With PET-OMAD-S (machine-learned potential), we obtain for Mg2SiO4 [P-3m1] (-1.5% uniaxial strain along [1-100]) a volume of 10.4 Å³/atom. Experiment gives unstrained Mg2SiO4 (Pnma) a volume of 10.37 Å³/atom (diffraction). With DFT (PBEsol), we obtain for Cs4ZnCdSb2H2 [Pm] (+1% uniaxial strain along [001]) a volume of 36.0 Å³/atom. With DFT (PBEsol), we obtain for orthorhombic Li4CoN2 [Immm] a volume of 11.8 Å³/atom. Calculations on monoclinic HfZr2Pd4As4 [Pm] (+0.75% [001] uniaxial strain) with DFT (r2SCAN) yield a volume of 18.2 Å³/atom. With SCAN0, we obtain for hexagonal CePtSi [P63/mmc] a volume of 19.6 Å³/atom. With DFT (PBEsol), we obtain for rhombohedral Hg4ZnSeTe4 [R3m] (-0.5% [0001] uniaxial strain) a volume of 32.1 Å³/atom. Calculations on tetragonal Mg2La2Sb2P [I4/mmm] with DFT (PBEsol) yield a volume of 27.1 Å³/atom. Calculations on cubic monostrontium ruthenate [Pm-3m] with DFT (PBEsol) (remark: doubtful) yield a volume of 12.0 Å³/atom. In the lab, SrRuO3 (Pnma) shows a volume of 12.08 Å³/atom (diffraction). With r2SCAN+D3(BJ), we obtain for trigonal Hf3TiS4Se4 [P-3m1] a volume of 22.9 Å³/atom. With DFT (r2SCAN), we obtain for hexagonal BaCaAsH [P63mc] a volume of 28.4 Å³/atom. Calculations on In5Ga3As5Sb3 [R3m] with DFT (r2SCAN) yield a volume of 28.8 Å³/atom. With EAM (force field), we obtain for Cu3Co4Ni5 [Pmm2] (at 15 GPa) a volume of 10.4 Å³/atom. With hybrid DFT (HSE06), we obtain for hexagonal IrCo5 [P-62m] (remark: doubtful: it relaxed to a cell whose proportions differ from the given one's by over 8%) a volume of 12.1 Å³/atom. Calculations on trigonal Cd2Zn4S3Se3 [P3m1] with HSE12s yield a volume of 23.3 Å³/atom. Calculations on In4Al3Sb7 [R3m] (R3m order with 43% unlike pairs) with PET-OMat-S (machine-learned potential) yield a volume of 33.7 Å³/atom. With optPBE-vdW, we obtain for tetragonal CaMnO2 [P4/mmm] (parallel spin configuration) a volume of 12.2 Å³/atom. With rev-vdW-DF2, we obtain for monoclinic Pb2ZnO2Cl2 [C2/m] a volume of 20.2 Å³/atom. With hybrid DFT (HSE06), we obtain for hexagonal Mn6NiBi2 [P-62m] (remark: not the ground state; doubtful: it relaxed to a cell whose proportions differ from the given one's by over 8%) a volume of 20.8 Å³/atom. Calculations on tetragonal Ti4O5 [I4/m] (-1% (100) biaxial strain) with DFT (r2SCAN) yield a volume of 10.0 Å³/atom. With DFT (r2SCAN), we obtain for tetragonal copper indium ditelluride [I-42d] a volume of 30.3 Å³/atom. Measurements on it find a volume of 29.33 Å³/atom (diffraction). Calculations on rhombohedral PtAu [R-3m] with MS-B86bl yield a volume of 15.9 Å³/atom. With DFT (r2SCAN), we obtain for orthorhombic CsCa2BiO5 [Immm] a volume of 16.1 Å³/atom. Calculations on orthorhombic Mo2W3Ni [Amm2] (under an applied pressure of 8 GPa) with EAM (force field) yield a volume of 14.9 Å³/atom. Calculations on K2NiF4-type dibarium stannate (-1% [110] uniaxial strain) with rigid-ion Morse (force field) yield a volume of 16.3 Å³/atom. Experiment gives unstrained Ba2SnO4 (I4/mmm) a volume of 16.17 Å³/atom (diffraction). Calculations on rhombohedral Co4CuAl5 [R-3m] (+2% (0001) biaxial strain) with EAM (force field) yield a volume of 13.6 Å³/atom. With SCAN+rVV10, we obtain for Zr3PtGa5 [P-62m] a volume of 17.0 Å³/atom. With DFT (r2SCAN), we obtain for cubic Lu3ScSb4 [Pm-3m] (-1.5% [111] uniaxial strain) a volume of 27.3 Å³/atom. With DFT-LDA, we obtain for cubic TiCu3 [Pm-3m] (remark: doubtful) a volume of 12.4 Å³/atom. Calculations on tetragonal SrNiMnGe2 [I-4m2] (-0.5% (110) biaxial strain) with DFT (PBEsol) yield a volume of 17.8 Å³/atom. Calculations on PuB6 [P4/mmm] with DFT (r2SCAN) yield a volume of 9.9 Å³/atom. Experimentally, PuB6 (Pm-3m) has a volume of 10.14 Å³/atom (diffraction). With DFT (r2SCAN), we obtain for tetragonal BaAg2InSe4 [I-42m] a volume of 27.4 Å³/atom. With PET-MAD-S 1.6 (machine-learned potential), we obtain for tetragonal CaAgPb2 [P4/nmm] a volume of 26.7 Å³/atom.